DFT results

## RhTiZn6 (Fm-3m)
DFT-PBEsol results
remark: doubtful
density of states within about 0.2 eV of the Fermi level: 0.664 states/eV per atom

## aluminium nitride (R3m), -0.8% [0001] uniaxial strain
DFT-r2SCAN results
mean transverse strain: 0.132 %

## fluorite-type cobalt disilicide, +2% biaxial strain parallel to (111)
r²SCAN+rVV10 results
volume: 12.8 Å³/atom
lab value: unstrained CoSi2 (Fm-3m): volume = 12.87 Å³/atom (diffraction)

## B2C2Y (P4/mbm)
SCAN results
volume: 10.2 Å³/atom

## Br6CaPb2 (C2/m)
LDA (VWN) results
computed band gap: 3.07 eV

## CdMgTe3Zn (Imm2)
DFT-PBEsol results
highest zone-centre vibration of the computed cell: 273.8 cm⁻¹

## PtCoGeSi (Pmn21)
DFT-HSE06 results
volume: 13.8 Å³/atom

## Ni5PSi (P4/mmm)
DFT-r2SCAN results
formation energy: -0.50 eV/atom

## AlAs2B4Sb3 (Imm2), +2.25% [001] uniaxial strain
PET-MAD-S 1.6 (machine-learned potential) results
lowest optical phonon at the zone centre (negative if imaginary): 78.91 cm⁻¹

## ZrSnPt3Se10 (P3m1), at 6 GPa
rVV10 results
density of states within about 0.4 eV of the Fermi level: 0.224 states/eV per atom

## NiPdZn2As2 (P-4m2)
DFT-PBEsol results
bulk modulus: 123 GPa

## Cu3AsS4 (P-43m), -1% uniaxial strain along [110]
PET-OMat-S (machine-learned potential) results
remark: without LO-TO splitting
highest zone-center phonon: 312 cm-1

## At4La4SSe3 (Cm)
HSE06+D3(BJ) results
formation energy: -2.12 eV/atom

## germanium carbide (P42/mnm)
MS-PBEl results
computed smallest direct gap: 2.743 eV

## AgLuSeTe (R-3m)
PET-OMat-S (machine-learned potential) results
formation energy: -0.99 eV/atom

## AlRh2Zn (P4/mmm)
DFT-r2SCAN results
density of states within about 0.2 eV of the Fermi level: 0.256 states/eV per atom
mean Fermi velocity: 7.822 10⁵ m/s

## BeMgTe3Zn (P3m1)
PET-MAD-S 1.6 (machine-learned potential) results
elastic constant C44: 16.39 GPa
Poisson's ratio (Hill average): 0.292
longitudinal speed of sound in a polycrystal: 3.902 km/s
transverse speed of sound in a polycrystal: 2.115 km/s
elastic Debye temperature: 231.1 K

## CdPd2V (P4/mmm)
DFT-HSE06 results
volume: 15.3 Å³/atom

## BaCl6In2Pb (R3), same cell size and shape as SrIn2PbCl6
PET-MAD-S 1.6 (machine-learned potential) results
remark: without LO-TO splitting
highest zone-center phonon: 238 cm-1

## Al3Ge (Pm-3m)
PBEsol+D3(BJ) results
formation energy: 0.05 eV/atom

## AgAlSe2 (P42/m)
DFT-r2SCAN results
remark: without LO-TO splitting
highest zone-center phonon: 436 cm-1

## NiPtSn2 (P-3m1), same cell size and shape as NiPtBi2
DFT (LDA) results
density of states within about 0.2 eV of the Fermi level: 0.483 states/eV per atom
mean Fermi velocity: 7.815 10⁵ m/s

## Fe2MnPt3 (C2/m)
DFT-r2SCAN results
remark: not the ground state
density: 14.59 g/cm³
mean distance to the nearest neighbour: 2.646 Å
lattice constant a: 8.322 Å
lattice constant b: 3.944 Å
lattice constant c: 5.389 Å
β of the conventional cell: 104.5 °

## WCoPt (Imm2), +2% uniaxial strain along [010], other dimensions held
DFT-r2SCAN results
density of states within about 0.2 eV of the Fermi level: 0.731 states/eV per atom
mean Fermi velocity: 4.304 10⁵ m/s
energy relative to the unstrained cell: 6.788 meV/atom
uniaxial stress, positive in tension: 7.833 GPa

## IKO6Sr2 (R-3)
HSE06+BSE results
binding energy of the lowest direct exciton: 1.775 eV
refractive index at 589 nm with excitons: 1.879

## PdNiCuAl (I-4m2)
TPSS results
volume: 12.6 Å³/atom

## Ge3O4 (P21/c), +1.5% [001] uniaxial strain
HSE06+BSE results
refractive index at 589 nm with excitons: 2.559

## In3PSb2 (P3m1)
OFR2 results
computed band gap: 0.00 eV

## MoSi5Ge6 (P3m1)
DFT-r2SCAN results
density of states within about 0.4 eV of the Fermi level: 0.313 states/eV per atom

## Ge3S8Sn (P1)
rev-vdW-DF2 results
volume: 25.6 Å³/atom

## Pd5PtAg2 (P2/m)
DFT-PBEsol results
longitudinal speed of sound in a polycrystal: 4.523 km/s
transverse speed of sound in a polycrystal: 2.100 km/s
elastic Debye temperature: 285.2 K

## CuNi (I41/amd)
DFT-HSE06 results
computed band gap: 0.00 eV